DFT (r2SCAN) run on tetragonal LaAuZn₄Si₂ in P4/mmm finished: magnetic moment per atom = 0.0 μ_B/atom
DFT (PBE) run on monoclinic AgFe₂VO₆ in C2 finished: ρ = 3.55 g/cc, energy relative to competing phases = 11 meV per atom, cohesive energy per atom = 5.12 eV/atom
HSEsol run on rhombohedral ordered Cs₀.₈Rb₀.₂Br in R-3m finished: theoretical band gap Eg = 5.4 eV
r2SCAN+U run on monoclinic Cr₂VO₅ in C2/c finished: ρ = 5.04 g/cc, energy relative to competing phases = 37 meV per atom
DFT (r2SCAN) run on La4Mg3FeNi16 in P-43m finished: largest atom-resolved magnetic moment = 3.36 μB, magnetization = 0.23 T, unsigned degree of spin polarisation at EF = 71 %, energy by which FM order is favored over the best competing order = 44.2 meV per magnetic atom
r2SCAN+rVV10 run on tetragonal RbNaTe in P4/nmm finished: magnetic moment per atom = 0.0 μ_B/atom
r2SCAN+U run on monoclinic MnGeO₃ in P2₁/c finished: ΔEf = -1.9 eV/atom
DFT (r2SCAN) run on KV(SO4)2 in R-3 finished: magnetic moment per atom = 0.2 μ_B/atom
DFT (r2SCAN) run on trigonal Ni₄O₅ in P-3m1 finished: largest atom-resolved magnetic moment = 1.64 μB, magnetization = 0.05 T, unsigned degree of spin polarisation at EF = 26 %, energy by which FM order is favored over the best competing order = -52 meV per magnetic atom
hybrid DFT (HSE06) run on double perovskite Sr₂CaUO₆ finished: theoretical band gap Eg = 4.1 eV
DFT (PBE) run on monoclinic LuBiO₄ in P2/c finished: magnetic moment per atom = 0.0 μ_B/atom
DFT (PBE) run on CsTaBr6 in R-3 finished: theoretical minimum direct band gap = 2.17 eV
DFT (r2SCAN) run on monoclinic LaFeNi₂ in C2/m finished: ΔEf = -0.1 eV/atom
r2SCAN+rVV10 run on tetragonal KFe₂P₂ in I4/mmm finished: ρ = 3.70 g/cc, energy relative to competing phases = -24 meV per atom, cohesive energy per atom = 4.04 eV/atom, D(EF) = 0.45 per eV per atom
hybrid DFT (HSE06) run on LuAgTe2 in R-3m finished: theoretical minimum direct band gap = 2.53 eV
DFT (PBE) run on K2Dy4Cu4S9 in C2/m finished: ρ = 5.16 g/cc, energy relative to competing phases = -1 meV per atom
DFT (r2SCAN) run on rhombohedral FeCo₂Ir₂ in R-3m finished: V/N = 13 A^3/atom
DFT (r2SCAN) run on monoclinic Na₂Pb₂O₅ in P2₁/m finished: magnetic moment per atom = 0.0 μ_B/atom
r2SCAN+rVV10 run on monoclinic Ir₃Sb₂Te₄ in P2₁/c finished: magnetic moment per atom = 0.0 μ_B/atom
hybrid DFT (HSE06) run on Rb2BaAs2 in P63/mmc finished: V/N = 42 A^3/atom
r2SCAN+rVV10 run on tetragonal Cs₂PdBr₄ in P4/mmm finished: V/N = 41 A^3/atom
HSE06 under pressure (with r2SCAN+rVV10's cells and pressures) run on monoclinic CsCuI₂ in C2/c finished: volume deformation potential aV of the smallest direct HSE06 gap = -0.60 eV
r2SCAN+rVV10 run on MgH2SO4F2 in P21/m finished: V/N = 11 A^3/atom
HSEsol run on monoclinic CsLuI₄ in P2/c finished: theoretical minimum direct band gap = 4.32 eV, ρ = 4.54 g/cc, energy relative to competing phases = 51 meV per atom
optB86b-vdW run on rhombohedral Nd₂N in R-3m (remark: 4f moments left out) finished: magnetic moment per atom = 0.2 μ_B/atom
r2SCAN+D4 run on monoclinic ScNbS₂Br₅ in C2/m finished: theoretical band gap Eg = 1.7 eV
DFT (PBE) run on monoclinic Na₂ZnGeO₄ in Pc finished: V/N = 14 A^3/atom; vs expt.: volume 13.26 Å³/atom (diffraction)
DFT (r2SCAN) run on B2 YMg in Pm-3m finished: ρ = 3.39 g/cc, energy relative to competing phases = -25 meV per atom, cohesive energy per atom = 3.03 eV/atom, D(EF) = 1.20 per eV per atom
DFT (r2SCAN) run on hexagonal La₃In in P6₃/mmc finished: ρ = 6.69 g/cc, energy relative to competing phases = -21 meV per atom, cohesive energy per atom = 3.94 eV/atom, D(EF) = 1.10 per eV per atom
PBEsol+DMFT at 600 K, paramagnetic run on jimboite (Mn₃(BO₃)₂), double counting: following, kelvin: 600 finished: Eg (DMFT, paramagnetic) = 4.6 eV, largest PM-state long-lived site magnetic moment along one axis calculated with DMFT = 4.9 μB, largest instantaneous local magnetic moment along one axis from DMFT = 4.88 μB
HSE06+D3 run on trigonal SrBrCl in P3m1 finished: theoretical minimum direct band gap = 5.91 eV, ρ = 3.45 g/cc, energy relative to competing phases = 121 meV per atom
DFT (r2SCAN) run on hexagonal HfV₆Sn₂Ge₄ in P6/mmm finished: ΔEf = -0.4 eV/atom